Crystal, Symmetry, System, Functional, Volume [Å³/atom], expt.
SrYIr4, "F-43m, no. 216", -, rVV10, 19.3, -
ordered NiGa0.5Al0.5, "P4/mmm, no. 123", -, WC, 11.9, -
RuRh3, "P63/mmc, no. 194", -, GGA-PBEsol, 13.5, -
MgB2GeN4, "I-42m, no. 121", +1.2% uniaxial deformation along [100], MACE-MPA-0 (machine-learned potential), 8.7, -
GaCl2Br, "C2/m, no. 12", pressure: 3 GPa, rVV10, 25.7, -
TiTaNbIr, F-43m, -0.5% biaxial strain in the (001) plane, r2SCAN+SOC, 16.1, -
Na2ThSb2, "P-3m1, no. 164", -, r²SCAN, 31.7, -
ordered Ga0.625Al0.375P, "R3m, no. 160", -, HSE, 20.5, -
TaReSi, "P-62m, no. 189", -, PET-OMAD-S (machine-learned potential), 14.6, -
Sn3STe2, "Cm, no. 8", -, PET-OMat-S (machine-learned potential), 30.5, -
TiNb2Mo3, "Cmm2, no. 35", +2.4% equibiaxial strain in (100), HSE, 16.8, -
Li2ZnSiS4, "I-42m, no. 121", -, HSE, 19.1, -
CaAl2O4, P21/m, +2.4% uniaxial strain along [100], rigid-ion Morse (force field), 10.4, unstrained CaAl2O4 (P21/c): volume 12.76 Å³/atom (diffraction)
BeTe, "P4/nmm, no. 129", -, rev-vdW-DF2, 23.5, -
Ag5Si, Amm2, -, HSE12, 17.1, -
Ti6ZnSn2, "P-62m, no. 189", -, GGA-PBEsol, 17.6, -
Si7C, "P-4m2, no. 115", -0.8% equibiaxial strain in (110), GFN1-xTB (tight binding), 18.7, -
Y3CuSnS7, "P63, no. 173", +1% equibiaxial strain in (0001), r²SCAN, 21.6, -
InGaAlBSb4, "Pm, no. 6", -, GGA-PBEsol, 27.2, -
InGa2AlAs4, "Amm2, no. 38", -3% uniaxial deformation along [100], r²SCAN, 23.8, -
Hf4CN2, "I4/mmm, no. 139", -, GGA-PBEsol, 13.3, -
SrZn2GaGe, I4mm, -, LAK, 21.0, -
NaCrTiS4, "Cm, no. 8", pressure: 2.5 GPa, HISS, 19.4, -
BaSrCdAs2, Cmc21, -3% biaxial strain in the (001) plane, PET-OMat-S (machine-learned potential), 30.5, -